Simulation summary

## BiSb3Se2Te4, nanosheet
PBE results
remark: doubtful
CBM depth below vacuum: 4.29 eV

## PbS4Sn3 (Pm-3m)
WC results
remark: doubtful: it includes the strain energy of another functional's geometry
E_mix (ref. PbS and SnS, both Fm-3m): 6.288 meV atom⁻¹

## Bi3SbTe6 (Cm), sheet, 1 layer
r2SCAN+D3(BJ) results
energy of cleavage: 0.32 J/m^2

## Hf3ZrTe5Se3 (Cm)
r2SCAN+D3(BJ) results
average nearest-neighbor distance around Te (CN = 3): 2.881 Å

## Cu4OS (P-43m)
PBEsol results
reciprocal of the direction-averaged inverse hole effective mass: 0.327 m_0
single-crystal elastic constant C44: -1.81 GPa

## ordered Zr0.5Ti0.5N (P-6m2)
vdW-DF-cx results
density of states within about 0.2 eV of the Fermi energy: 0.271 states/eV per atom

## S phase (Al2CuMg), (001)-oriented surface, d_slab = 3.5 Å
r2SCAN results
WF: 4.22 eV

## 3C-GaP (110), d_slab = 11.7 Å
PBE results
E_surf: 0.74 J/m^2
lab value: surface energy = 1.9 J/m² (zinc-blende, (110) face)

## CdF6Li2Zn (R3), sodium-for-lithium substitution (3-fold site), site fraction 1/8
PET-OMAD-S (machine-learned potential) results
energy of substitution: 0.65 eV

## Fe7Co4Ni3 (P4/mmm)
r2SCAN results
remark: doubtful: it includes the strain energy of another functional's geometry
formation energy per atom: -0.11 eV atom⁻¹

## GeRh (100) (Pnma), d_slab = 11.3 Å
PBEsol results
WF: 4.65 eV

## Al2C2Mo3Ti (P3m1), neutral antisite aluminum on the molybdenum sublattice (site 2 of 3), 32-site supercell
PBEsol results
average outward movement of the atoms coordinating the defect site: -0.028 Å
largest displacement of a host atom: 0.055 Å

## GeO4Zr (100) (Cmmm), d_slab = 9.9 Å
PBE results
E_vac − E_VBM: 7.50 eV

## B2 CoFe, ruthenium-for-cobalt substitution, Ru doping level: 6.25%
PBE results
remark: doubtful
density of states within about 0.4 eV of the Fermi energy: 0.723 states/eV per atom
near-E_F spin polarization: -49.17 %

## CSi7 (Amm2), neutral antisite silicon on the carbon sublattice, 32-atom host supercell, C-rich regime
revPBE results
remark: doubtful: it includes the strain energy of another functional's geometry
defect formation energy: -1.77 eV

## Si3GeSn2 (Imm2)
PET-MAD-S 1.6 (machine-learned potential) results
formation energy per atom: 0.12 eV atom⁻¹

## Al2As3In (P3m1), lead-for-aluminum substitution (site 1 of 2), -1% (0001) biaxial strain ({111} of the parent cubic lattice), 1 out of 8 replaced
PBE results
energy of substitution: 1.92 eV

## GaInS3 (R3c)
optB88-vdW results
remark: doubtful: the gap is so narrow that the bands may be inverted
reciprocal of the direction-averaged inverse hole effective mass: 0.635 m_0

## Au3BaGa2 (P-3m1)
PET-OMAD-S (machine-learned potential) results
G_VRH: 20.98 GPa
VRH Young's modulus: 57.18 GPa
highest Gamma-point phonon wavenumber of the calculated cell: 171.5 1/cm
Poisson's ratio (Hill): 0.363
aggregate compressional wave velocity V_P: 2.966 km s⁻¹
speed of sound (shear waves, polycrystal): 1.377 km s⁻¹

## BaMn2P2 (I4/mmm)
PBEsol results
density of states within about 0.4 eV of the Fermi energy: 0.716 states/eV per atom
near-E_F spin polarization: -34.79 %
maximum local spin moment: 1.363 μB
lab value: BaMn2P2 (ThCr2Si2-type tetragonal, I4/mmm): ordered moment = 4.2 μB (powder, for Mn, neutron diffraction)

## HfZrBr8 (P2)
LDA results
average volume per atom: 29.4 Å3/atom

## CoNiSi6Ti (100) (I4mm), d_slab = 3.7 Å
PET-OMat-S (machine-learned potential) results
E_surf: 1.36 J/m^2

## Ba2NbO6Ti (P4/mmm), neutral vacancy on the barium sublattice, 30-atom host supercell, chemical potentials taken from the elemental phases
PBE results
remark: doubtful: it includes the strain energy of another functional's geometry
defect formation energy: 3.24 eV

## Bi3Co (Pnma), indium-for-bismuth substitution (site 3 of 3), In doping level: 8.33%
PBE results
unit cell dimension a: 8.859 Å
lattice parameter b: 4.097 Å
lattice parameter c: 11.71 Å
mean shortest interatomic distance from the doping site: 2.812 Å
ΔV/V (per-atom volumes): -1.464 %